1. ordered Sn0.3Ge0.4Si0.3 (space group Cm), +2% (11-20) biaxial strain: r2SCAN lattice constant a 7.336 Å, cell length b 4.109 Å, lattice parameter c 17.51 Å, theoretical density 4.644 g/cc, mean nearest-neighbour distance 2.512 Å, shortest bond length from Sn to its first coordination sphere 2.601 Å
2. B2 TiRu (space group Pm-3m): PBEsol lattice constant a 3.044 Å, theoretical density 8.769 g/cc, mean nearest-neighbour distance 2.636 Å, shortest bond length from Ru to its first coordination sphere 2.636 Å, first-shell Ru bond distance (max.) 2.636 Å [observed: a = 3.06 Å]
3. NbHf3O8 (space group Pm-3m): r2SCAN lattice constant a 5.021 Å, theoretical density 9.922 g/cc, mean nearest-neighbour distance 2.172 Å, shortest bond length from Hf to its first coordination sphere 2.175 Å, first-shell Hf bond distance (max.) 2.175 Å
4. ordered AlSe0.5S0.5 (space group P-6m2), +2.25% (0001) biaxial strain: PBE+D3(BJ) lattice constant a 3.718 Å, lattice parameter c 15.79 Å, theoretical density 2.900 g/cc, mean nearest-neighbour distance 2.405 Å, shortest bond length from Se to its first coordination sphere 2.449 Å, first-shell Se bond distance (max.) 2.449 Å
5. SnMg6S4Te3 (space group Immm), +1% (001) biaxial strain: PBEsol lattice constant a 3.927 Å, cell length b 5.800 Å, lattice parameter c 27.51 Å, theoretical density 4.111 g/cc, mean nearest-neighbour distance 2.670 Å, shortest bond length from Mg to its first coordination sphere 2.561 Å
6. ordered Ge0.5Si2.5N4 (space group Pm), -1% (010) biaxial strain: r2SCAN lattice constant a 7.586 Å, cell length b 2.946 Å, lattice parameter c 7.606 Å, theoretical density 3.660 g/cc, mean nearest-neighbour distance 1.726 Å, shortest bond length from Si to its first coordination sphere 1.702 Å
7. 15R-ZnS (space group R3m), +0.5% uniaxial strain along [1-100]: PBE lattice constant a 3.861 Å, lattice parameter c 47.17 Å, theoretical density 3.998 g/cc, mean nearest-neighbour distance 2.359 Å, shortest bond length from S to its first coordination sphere 2.358 Å, first-shell S bond distance (max.) 2.363 Å [observed: unstrained ZnS (15R, R3m): a = 3.82, c = 46.8 Å (hexagonal axes); unstrained ZnS (hexagonal, P63mc): density 4.087 g/cm³ (298 K)]
8. TiNbHf2O8 (space group P-42m), +0.75% (001) biaxial strain: PBEsol lattice constant a 5.071 Å
9. Ga4NiLu (space group Cmcm): PBE lattice constant a 4.072 Å, cell length b 15.05 Å, lattice parameter c 6.600 Å
10. Ni3Co3Fe2 (space group P4mm): PBEsol lattice constant a 3.487 Å, lattice parameter c 6.959 Å, theoretical density 9.118 g/cc, mean nearest-neighbour distance 2.454 Å, shortest bond length from Fe to its first coordination sphere 2.442 Å, first-shell Fe bond distance (max.) 2.484 Å
11. Au2PdPt (space group P2/m): PBE lattice constant a 4.958 Å, cell length b 2.866 Å, lattice parameter c 4.964 Å, theoretical density 17.38 g/cc, mean nearest-neighbour distance 2.860 Å, lattice angle β of the conventional cell 109.6 deg
12. ordered RuCl1.5Br1.5 (space group Pm), +1% (001) biaxial strain: PBE+D3(BJ) lattice constant a 6.359 Å, cell length b 5.789 Å, lattice parameter c 10.79 Å, theoretical density 4.585 g/cc, mean nearest-neighbour distance 2.414 Å, shortest bond length from Ru to its first coordination sphere 2.361 Å
13. ReMoS2Te2 (space group Imm2), -1.5% (001) biaxial strain: PBE lattice constant a 6.961 Å, cell length b 7.256 Å, lattice parameter c 10.49 Å, theoretical density 7.542 g/cc, mean nearest-neighbour distance 2.500 Å, shortest bond length from S to its first coordination sphere 2.350 Å
14. rhombohedral GeTe, +0.75% (0001) biaxial strain: PBEsol lattice constant a 4.194 Å, lattice parameter c 10.40 Å, theoretical density 6.293 g/cc, mean nearest-neighbour distance 2.841 Å, shortest bond length from Ge to its first coordination sphere 2.841 Å, first-shell Ge bond distance (max.) 3.130 Å [observed: unstrained GeTe (rhombohedral, R3m): a = 4.156, c = 10.663 Å; unstrained GeTe (rhombohedral, low-temperature, R3m): density 6.2 g/cm³ (experimental density)]
15. Tl6TeO6 (space group R-3): PBE lattice constant a 9.724 Å, lattice parameter c 11.20 Å, theoretical density 7.876 g/cc, mean nearest-neighbour distance 2.177 Å
16. rhombohedral perovskite NbKO3: PBE lattice constant a 5.735 Å, lattice parameter c 7.060 Å, theoretical density 4.459 g/cc, mean nearest-neighbour distance 2.071 Å, shortest bond length from O to its first coordination sphere 1.893 Å, first-shell O bond distance (max.) 1.893 Å [observed: NbKO3 (distorted perovskite, Amm2): density 4.62 g/cm³]
17. MoNbSe3Te (space group P3m1), -0.8% (0001) biaxial strain: PBE+D3(BJ) lattice constant a 3.365 Å, lattice parameter c 12.99 Å, theoretical density 7.212 g/cc, mean nearest-neighbour distance 2.591 Å, shortest bond length from Te to its first coordination sphere 2.778 Å, first-shell Te bond distance (max.) 2.778 Å
18. TaS2 (space group R-3m), -0.5% (0001) biaxial strain: PBE+D3(BJ) lattice constant a 3.311 Å, lattice parameter c 35.27 Å, theoretical density 7.290 g/cc, mean nearest-neighbour distance 2.463 Å, shortest bond length from Ta to its first coordination sphere 2.462 Å, first-shell Ta bond distance (max.) 2.464 Å [observed: unstrained TaS2 (delta, R-3m): a = 3.34, c = 35.94 Å; unstrained TaS2 (phase not stated): density 6.9 g/cm³]
19. SnGaCo2 (space group P4/mmm), external pressure of 9 GPa: PBE lattice constant a 2.979 Å, lattice parameter c 5.930 Å, theoretical density 9.667 g/cc, mean nearest-neighbour distance 2.547 Å, shortest bond length from Sn to its first coordination sphere 2.637 Å, first-shell Sn bond distance (max.) 2.979 Å
20. LuLaO2S (space group P3m1), -1.5% (0001) biaxial strain: PBE lattice constant a 3.905 Å, theoretical density 5.782 g/cc, mean nearest-neighbour distance 2.231 Å, first-shell O bond distance (max.) 2.335 Å, strain perpendicular to the (0001) plane 1.999 %
21. GaZn2CuSe4 (space group R3m), +2% (0001) biaxial strain: r2SCAN lattice constant a 4.096 Å, lattice parameter c 38.54 Å, theoretical density 5.160 g/cc, mean nearest-neighbour distance 2.421 Å, shortest bond length from Se to its first coordination sphere 2.380 Å, first-shell Se bond distance (max.) 2.653 Å
22. ordered Hf0.75Zr0.25O2 (space group P1): PBEsol lattice constant a 5.012 Å, cell length b 5.034 Å, lattice parameter c 5.218 Å, theoretical density 9.519 g/cc, mean nearest-neighbour distance 2.057 Å, shortest bond length from Hf to its first coordination sphere 2.024 Å
23. Ni4CoSi10 (space group R-3m): LDA lattice constant a 3.772 Å, lattice parameter c 46.21 Å, theoretical density 5.027 g/cc, mean nearest-neighbour distance 2.291 Å, shortest bond length from Ni to its first coordination sphere 2.296 Å, first-shell Ni bond distance (max.) 2.359 Å
24. HfPtCl6 (space group P312), at 3 GPa: PBE+D3(BJ) lattice constant a 5.932 Å, lattice parameter c 5.538 Å, theoretical density 5.769 g/cc, mean nearest-neighbour distance 2.454 Å